Calculated properties

Compound & Space group & Case & Functional & Remark & Result & experimental value \\
\hline
rhombohedral ScSbSeTe$_2$ & R3m, No. 160 & - & DFT-LDA & - & cell volume per atom 27 Å³ per atom & - \\
hexagonal WC$_2$ & P6$_2$22, No. 180 & - & DFT (PBE) & - & near-Fermi-level density of states (DOS, window half-width ≈ 0.2 eV) 0.317 states/eV per atom & - \\
Ga$_2$STe$_2$ & - & isolated sheet & DFT (PBE) & doubtful & electron work function 5.4 eV & - \\
trigonal RbAgI$_2$ & P$\bar{3}$m1, No. 164 & at a pressure of 2 GPa & r2SCAN meta-GGA & without LO-TO splitting & highest phonon wavenumber at q = 0 (without LO–TO splitting) 114 cm⁻¹ & - \\
Bi2TiAlO6 & P4/mmm, no. 123 & at 3 GPa & r2SCAN meta-GGA & - & change in cell volume -1.451 % & - \\
trigonal Cr$_2$NbMoN$_4$ & P3m1, No. 156 & +1% (0001) biaxial strain & DFT (PBEsol) & - & cell volume per atom 9 Å³ per atom & - \\
rhombohedral MgZnSe$_2$ & R$\bar{3}$m, No. 166 & +1% strain applied along the [0001] axis & DFT (PBEsol) & doubtful: the gap is so narrow that the bands may be inverted & directionally averaged hole effective mass (harmonic mean) 0.580 m_e & - \\
chalcopyrite CuGaSe$_2$ & - & +2% (001) biaxial strain & DFT (PBE) & - & strain energy per atom 4.085 meV atom⁻¹; average in-plane stress (tensile positive) 1.440 GPa & - \\
β-InSe & P6$_3$/mmc, No. 194 & -0.8% (0001) biaxial strain & HSE06@PBE & - & calculated minimum direct band gap 1.134 eV & InSe (P63/mmc): band gap 1.34 eV (as the energy of the lowest free exciton, at 17 K, by optical absorption, on a single crystal) \\
orthorhombic In$_2$MnO$_5$ & Cmc2$_1$, No. 36 & - & r2SCAN meta-GGA & - & net magnetic moment μ 0.4 μB/atom & - \\
SbSi2TaO8 & I-4m2 & - & DFT (PBE) & - & directionally averaged hole effective mass (harmonic mean) 0.540 m_e & - \\
trigonal MoW$_2$ & P$\bar{3}$m1, No. 164 & - & DFT (PBEsol) & - & density ρ 16.45 g/cm3; mean nearest-neighbor separation 2.725 Å; a-axis lattice constant 4.454 Å; c 2.725 Å; average distance from the Mo site to its 8 nearest neighbors 2.725 Å & - \\
trigonal Ga$_2$AlAs$_3$ & P3m1, No. 156 & - & r2SCAN meta-GGA & - & calculated minimum direct band gap 0.977 eV & - \\
rhombohedral Ta$_4$OsFe$_2$Ir & R$\bar{3}$m, No. 166 & -2.4% strain applied along the [0001] axis & PW91 & - & calculated VBM–CBM gap 0.0 eV & - \\
monoclinic Ti$_2$ZrMoGe$_4$ & C2/m, No. 12 & - & r2SCAN meta-GGA & - & average distance from the Ge site to its 6 nearest neighbors 2.618 Å & - \\
vacancy-ordered double perovskite Rb$_2$SnCl$_6$ & - & -1.5% strain applied along the [110] axis & DFT (PBEsol) & - & minimum optical phonon frequency ω$_{min}$ at the Γ point (imaginary modes negative) 12.96 cm⁻¹; average ε$_∞$ 2.982; orientationally averaged refractive index in the long-wavelength limit 1.727 & unstrained Rb2SnCl6 (Fm-3m): refractive index 1.658 (at 589 nm) \\
rhombohedral PbHfH$_6$ & R$\bar{3}$m, No. 166 & constrained to the BaHfH$_6$ lattice & DFT (PBE) & - & mean nearest-neighbor separation 1.937 Å; average distance from the Pb site to its 14 nearest neighbors 2.749 Å & - \\
NaBaBi & P-62m & +0.75% biaxial strain in the (0001) plane & DFT (PBEsol) & - & a-axis lattice constant 8.624 Å; c 5.078 Å; density ρ 5.625 g/cm3; mean nearest-neighbor separation 3.400 Å; shortest bond length from Bi to its first coordination sphere 3.283 Å; first-shell Bi bond distance (max.) 3.627 Å & unstrained NaBaBi (P-62m): a = 8.591, c = 5.091 Å (diffraction) \\
tetragonal KSrHfBiO$_6$ & P4/nmm, No. 129 & - & LAK & doubtful & near-Fermi-level density of states (DOS, window half-width ≈ 0.4 eV) 0.059 states/eV per atom & - \\
trigonal CSi$_2$ & P3m1, No. 156 & - & PET-OMat-S (machine-learned potential) & - & enthalpy of formation 0.5 eV/atom & - \\
tetragonal Mg$_4$MnO$_5$ & I4/mmm, No. 139 & +1% (001) biaxial strain & DFT (PBEsol) & - & net magnetic moment μ 0.5 μB/atom & - \\
21R-SiC & R3m, No. 160 & +4.5% strain applied along the [1$\bar{1}$00] axis & MEAM (force field) & - & cell volume per atom 11 Å³ per atom & unstrained SiC (P3m1): volume 10.33 Å³/atom (diffraction) \\
wurtzite MgTe & P63mc & +1.2% biaxial strain in the (0001) plane & DFT (PBEsol) & - & minimum optical phonon frequency ω$_{min}$ at the Γ point (imaginary modes negative) 37.48 cm⁻¹; average ε$_∞$ 5.577; orientationally averaged refractive index in the long-wavelength limit 2.362; optical anisotropy Δn (n$_e$ − n$_o$) 0.028 & - \\
Rb2KNbO8 & I-42m & - & r2SCAN meta-GGA & - & cell volume per atom 16 Å³ per atom & - \\
tetragonal TaMo$_2$ & I4/mmm, No. 139 & - & DFT (PBE) & - & cell volume per atom 17 Å³ per atom & - \\
spinel CdCr$_2$S$_4$ & - & - & PET-OMat-S (machine-learned potential) & - & enthalpy of formation -0.7 eV/atom & - \\
tetragonal LaNbO$_4$ & P$\bar{4}$m2, No. 115 & at a pressure of 8 GPa & DFT (PBE) & - & cell volume per atom 12 Å³ per atom & LaNbO4 (C2/c) at ambient pressure: volume 13.85 Å³/atom (diffraction) \\
monoclinic FeCoW$_2$O$_8$ & P2, No. 3 & +2% (001) biaxial strain & DFT (PBE) & - & first-shell Co bond distance (max.) 2.202 Å; strain component in the direction normal to (001) -1.456 % & - \\
Ga2AlP3 & P3m1 & -1.2% biaxial strain in the (0001) plane & RPBE+D3(BJ) & - & calculated VBM–CBM gap 1.6 eV & - \\
ZrTi3Si4 & Pmm2 & - & r2SCAN meta-GGA & doubtful: it includes the strain energy of another functional's geometry & enthalpy of formation -0.5 eV/atom & - \\
monoclinic IrNiSi$_4$ & C2/m, No. 12 & - & PET-OMat-S (machine-learned potential) & - & enthalpy of formation -0.4 eV/atom & - \\
rhombohedral BiNi$_2$GaO$_6$ & R3, No. 146 & - & PBE+U & - & maximum spin magnetic moment on a single atom 1.770 Bohr magnetons & - \\